First-principles data

rock-salt InN (Fm-3m), +2.4% biaxial strain in the (001) plane by GFN1-xTB (tight binding) -> volume per atom 15 Å^3/atom [measured: unstrained InN (P63mc): volume = 15.39 Å³/atom (diffraction)]
NaSmS₂ (P4/mmm, tetragonal), -0.8% equibiaxial strain in (001) by PBE -> density of states N(E) averaged over approximately E_F ± 0.2 eV 1.640 states/eV per atom, Fermi-surface average of v_F 0.805 10⁵ m/s, spin polarization P close to the Fermi level 99.49 %, largest atomic spin magnetic moment 5.165 Bohr magnetons, strain-induced change in total energy 1.436 meV per atom, average in-plane stress (tensile positive) -1.063 GPa
W4S5Se3 (P3m1), -3% biaxial strain in the (0001) plane by GFN1-xTB (tight binding) -> strain-induced change in total energy 23.81 meV per atom, average in-plane stress (tensile positive) -7.610 GPa
TaWCSi (R3m) by r2SCAN -> density of states N(E) averaged over approximately E_F ± 0.2 eV 0.692 states/eV per atom, Fermi-surface average of v_F 4.322 10⁵ m/s
PrBC (I4mm, tetragonal) by PBEsol -> density of states N(E) averaged over approximately E_F ± 0.2 eV 2.520 states/eV per atom, Fermi-surface average of v_F 0.795 10⁵ m/s, spin polarization P close to the Fermi level 86.82 %, largest atomic spin magnetic moment 1.572 Bohr magnetons
Ba2Pd7Hg3O14 (C2/m), +2.4% uniaxial strain along [001] by PBE -> density of states N(E) averaged over approximately E_F ± 0.4 eV 0.196 states/eV per atom, strain-induced change in total energy 3.483 meV per atom, uniaxial tensile stress (negative in compression) 3.215 GPa
GaAl₂As₂P (P3m1, trigonal) by PBEsol -> Debye temperature Θ_D from the average sound velocity 395.0 K
9R Li (R-3m), +2% uniaxial strain along [0001] by BLYP -> density of states N(E) averaged over approximately E_F ± 0.2 eV 0.488 states/eV per atom, Fermi-surface average of v_F 7.755 10⁵ m/s, strain-induced change in total energy 0.620 meV per atom, uniaxial tensile stress (negative in compression) 0.584 GPa